DFT results

WC gives B6P [R-3m, no. 166] (at 3 GPa) a theoretical lowest direct band-gap energy E_dir of 2.388 eV.
DFT-r2SCAN gives LaTiNO2 [Pmma, no. 51] (at 10 GPa) a CBM effective mass of 0.47 m₀.
DFT (LDA) gives ordered Mg0.75Zn0.25O [P4/mmm, no. 123] (-4.5% axial strain in the [001] direction) (remark: without LO-TO splitting) a highest-frequency Γ mode without LO–TO splitting of 689 cm⁻¹.
SCC-DFTB (tight binding) gives BC8 C (+1.2% isotropic strain within the (110) plane) a cell volume per atom of 5.7 Å3/atom. Experimentally, unstrained C (Fd-3m) has a volume of 5.67 Å³/atom (293 K, diffraction).
DFT-PBE predicts that ZrCu [Pm-3m, no. 221] has a cell volume per atom of 17.5 Å3/atom.
DFT-PBE gives LaGa2Al2 [I4/mmm, no. 139] a formation enthalpy of -0.49 eV atom⁻¹.
DFT-PBEsol gives ordered PdGe0.375Si0.625 [Cm, no. 8] a D_calc of 8.354 g/cm^3, an average nearest-neighbour interatomic distance of 2.447 angstrom, a lattice parameter a of 12.24 angstrom, a lattice constant b of 6.993 angstrom, a c of 5.620 angstrom and a lattice angle β of the conventional cell of 90.02 °.
PBE0 predicts that Al3PAs2 [P3m1, no. 156] has a theoretical Eg of 2.80 eV.
DFT-PBEsol gives willemite-II Si3N4 (remark: doubtful) a harmonic mean of the directional hole effective masses of 1.319 m₀.
WC gives SiO2 [Ima2, no. 46] a cell volume per atom of 17.3 Å3/atom. When SiO2 (P3221) is measured, the volume is 12.55 Å³/atom (diffraction).
PBE+D3(BJ) gives NbW2MoS8 [Pmm2, no. 25] a distance from sulfur to the furthest atom in its first coordination sphere of 2.451 angstrom.
DFT-PBEsol gives HgCdS2 [P63mc] a bulk modulus B of 61 GPa.
HSE06@PBE predicts that GeSi2 [Imm2] (+1.6% biaxial strain in the (001) plane) has a theoretical lowest direct band-gap energy E_dir of 1.601 eV.
DFT-PBEsol predicts that YTaO4 [I-4m2, no. 119] (lattice fixed to that of ScTaO4) has a harmonic mean of the directional hole effective masses of 2.180 m₀.
DFT-PBE predicts that SrCaSn2O6 [P4/mmm, no. 123] (remark: without LO-TO splitting) has a highest-frequency Γ mode without LO–TO splitting of 778 cm⁻¹.
DFT-r2SCAN gives ordered Sc0.75Al0.25N [R-3m, no. 166] a harmonic mean of the directional hole effective masses of 0.419 m₀, a Voigt–Reuss–Hill shear modulus of 158.7 GPa, a modulus of elasticity (Hill average) of 385.1 GPa, an elastic stiffness constant C11 of 449.9 GPa and an elastic stiffness constant C12 of 126.0 GPa.
PET-OMat-S+D3(BJ) (machine-learned potential) predicts that Hf2ZrTiS8 [P2/m] (+1.5% uniaxial strain along [010]) has a cell volume per atom of 21.0 Å3/atom.
PET-OMat-S (machine-learned potential) predicts that ordered ScSe0.75S0.25 [Pm-3m, no. 221] has a lowest zone-centre optic mode frequency (negative when imaginary) of -31.73 cm⁻¹.
DFT-PBEsol gives Pb2ZrTiO6 [Pmm2, no. 25] ((001) in-plane biaxial strain of +1%, no out-of-plane cell relaxation) (remark: without LO-TO splitting) a highest-frequency Γ mode without LO–TO splitting of 701 cm⁻¹.
DFT-PBEsol predicts that MgTaInC [P-6m2, no. 187] has a cell volume per atom of 16.2 Å3/atom.
DFT (LDA) gives Na2PdC2 [P-3m1] (remark: without LO-TO splitting) a highest-frequency Γ mode without LO–TO splitting of 1878 cm⁻¹. As measured, it has a highest zone-centre phonon of 1862 cm⁻¹ (powder, Raman).
SevenNet-l3i5 (machine-learned potential) gives Ba2PbSnO6 [P4/mmm] an elastic stiffness constant C44 of 66.17 GPa, a νH of 0.244, a longitudinal sound velocity vl (polycrystalline) of 5.343 km/s, a polycrystalline transverse sound velocity of 3.111 km/s and an elastic Debye temperature θD of 410.9 K.
HSE06@PBE predicts that Ba2ZrSnO6 [P4/mmm, no. 123] ((110) in-plane biaxial strain of +2.4%, no out-of-plane cell relaxation) has a theoretical Eg of 4.63 eV. In experiments on unstrained BaZr0.5Sn0.5O3 (alloy, Pm-3m), the band gap is 4.2 eV (UV-vis diffuse reflectance at room temperature).
DFT-PBE gives Nb3N5 [Cmcm, no. 63] (+2.4% axial strain in the [100] direction) a theoretical Eg of 0.69 eV.
PBE0 gives zinc-blende ZnSe [F-43m] a theoretical Eg of 3.17 eV. As measured, ZnSe (F-43m) has a band gap of 2.67 eV (cubic, 300 K).
HSEsol gives BaTiO3 [Amm2, no. 38] a theoretical lowest direct band-gap energy E_dir of 3.706 eV. Measurements on BaTiO3 (tetragonal, P4mm) find a smallest direct gap of 3.13 eV (single crystal, 298 K, from k^2 extrapolation, optical absorption edge).
MACE-MPA-0 (machine-learned potential) gives InAlGa2As2Sb2 [Pm, no. 6] a formation enthalpy of -0.23 eV atom⁻¹.
DFT-PBE predicts that IrAg [P-6m2, no. 187] (lattice fixed to that of CoAg) has an average nearest-neighbour interatomic distance of 2.709 angstrom and an average nearest-neighbor distance at the 12-coordinate Ir site of 2.745 angstrom.
PET-OMat-S (machine-learned potential) gives TiCrC2 [P4/mmm, no. 123] a Voigt–Reuss–Hill shear modulus of 150.5 GPa, a modulus of elasticity (Hill average) of 366.9 GPa, an elastic stiffness constant C11 of 405.6 GPa, an elastic stiffness constant C12 of 163.9 GPa, an elastic stiffness constant C13 of 86.27 GPa and an elastic stiffness constant C33 of 476.4 GPa.
DFT-PBEsol predicts that AuCrS2 [R-3m, no. 166] has a theoretical Eg of 0.45 eV.
DFT-PBEsol gives Pb2TiSnO6 [Pmm2] (-1.2% biaxial strain in the (001) plane) a cell volume per atom of 13.1 Å3/atom.
DFT-PBE predicts that Hf2ZrTiO8 [Cm, no. 8] ((010) in-plane biaxial strain of -3%, no out-of-plane cell relaxation) has a CBM effective mass of 0.88 m₀.